Within r2SCAN, RbNiSiO4 (space group Pna21) is found to have a magnetic moment per atom of 0.0 μB per atom.

SrCaRu2O6 (space group P4/mmm) was studied in r2SCAN (remark: doubtful), where its magnetic moment per atom equals 0.4 μB per atom.

A sheet of MnFeTe2 (-1% uniaxial strain in its plane, at right angles to a shortest lattice vector) was studied in PBEsol, where its magnetic moment per atom equals 1.0 μB per atom.

SrMnSbF (space group P4/nmm) was studied in PBE, where its magnetic moment per atom equals 0.0 μB per atom.

Within PW91, MnFeIn4O8 (space group F-43m) (+2% biaxial strain in the (001) plane) (remark: not the ground state) is found to have a magnetic moment per atom of 0.7 μB per atom.

CoAgAl2 (space group P3m1) (on the lattice of CoCuAl2) was studied in PBEsol, where its magnetic moment per atom equals 0.3 μB per atom.

Within LDA, Heusler Ni2MnSn (space group Fm-3m) (-1.6% biaxial strain in the (111) plane) is found to have a magnetic moment per atom of 0.9 μB per atom. Experiment gives unstrained Ni2MnSn (L2_1 Heusler, Fm-3m) a saturation moment per atom of 1 μB (3 K, SQUID M(H) extrapolated from 7 T).

Within PBE+U, SrFeNO2 (space group P4/mmm) (at 7.5 GPa) is found to have a magnetic moment per atom of 0.6 μB per atom.

V6Ni6C (space group Fd-3m) was studied in PBE, where its magnetic moment per atom equals 0.0 μB per atom.

Within PBEsol, Bi2RuFeO6 (space group R3) (remark: not the ground state) is found to have a magnetic moment per atom of 0.4 μB per atom.

Within PBE+U, HgVF6 (space group P42/mcm) is found to have a magnetic moment per atom of 0.1 μB per atom.

Within PBEsol, FeCoB2 (space group P21/m) is found to have a magnetic moment per atom of 0.3 μB per atom.

Within LDA, MnPdNi2 (space group Pmmm) (on the lattice of MnFeNi2) is found to have a magnetic moment per atom of 0.0 μB per atom.

rhombohedral Cr2Se3 (-1.2% biaxial strain in the (0001) plane) was studied in PBE, where its magnetic moment per atom equals 1.2 μB per atom.

BaSrRu2O6 (space group P4/mmm) was studied in PBEsol, where its magnetic moment per atom equals 0.4 μB per atom.

LiPbTiH6 (space group F-43m) (-2% biaxial strain in the (001) plane) was studied in PBE, where its magnetic moment per atom equals 0.1 μB per atom.

Within r2SCAN, Os2FeSn (space group Fm-3m) is found to have a magnetic moment per atom of 1.1 μB per atom.

Within PBE, Mn3ZnF8 (space group P-42m) is found to have a magnetic moment per atom of 0.4 μB per atom.

Within r2SCAN, Ca2Cr2O5 (space group Pbam) (-2% biaxial strain in the (001) plane) (remark: not the ground state) is found to have a magnetic moment per atom of 0.7 μB per atom.

MgCdCuO3 (space group P3m1) was studied in PBEsol, where its magnetic moment per atom equals 0.1 μB per atom.

Within PBE, MnPtNi2 (space group Pmmm) (+1% uniaxial strain along [001]) is found to have a magnetic moment per atom of 1.2 μB per atom.

B2 CoAl (space group Pm-3m) was studied in PBE, where its magnetic moment per atom equals 0.0 μB per atom.

KGdF4 (space group Pnma) was studied in PBE+U, where its magnetic moment per atom equals 1.2 μB per atom.

MnVO4 (space group Pmn21) (+4.5% shear strain between [100] and [001]) was studied in HSE06, where its magnetic moment per atom equals 0.7 μB per atom.

Within PBEsol, InPb2ReO6 (space group Fm-3m) is found to have a magnetic moment per atom of 0.2 μB per atom.

NiN6H12O4 (space group C2/m) (+3.6% uniaxial strain along [010], other dimensions held) was studied in r2SCAN+rVV10, where its magnetic moment per atom equals 0.1 μB per atom.

Mn4PdO5 (space group P2/m) was studied in PBE+U, where its magnetic moment per atom equals 0.0 μB per atom.

Within PBE+U, AgVW2O8 (space group C2/c) is found to have a magnetic moment per atom of 0.2 μB per atom.

Within PBE, Nb2TiVO8 (space group Cm) (-2.4% biaxial strain in the (001) plane, other dimensions held) is found to have a magnetic moment per atom of 0.2 μB per atom.

Within LDA+U, layered perovskite K2NiF4 (+2.25% shear strain between [100] and [001]) is found to have a magnetic moment per atom of 0.0 μB per atom.

Within PBEsol, LaMnZn2 (space group P4/mmm) (spins alternating (001) planes) is found to have a magnetic moment per atom of 0.0 μB per atom.

Within rev-vdW-DF2, Mn2SbCl (space group P4mm) is found to have a magnetic moment per atom of 0.0 μB per atom.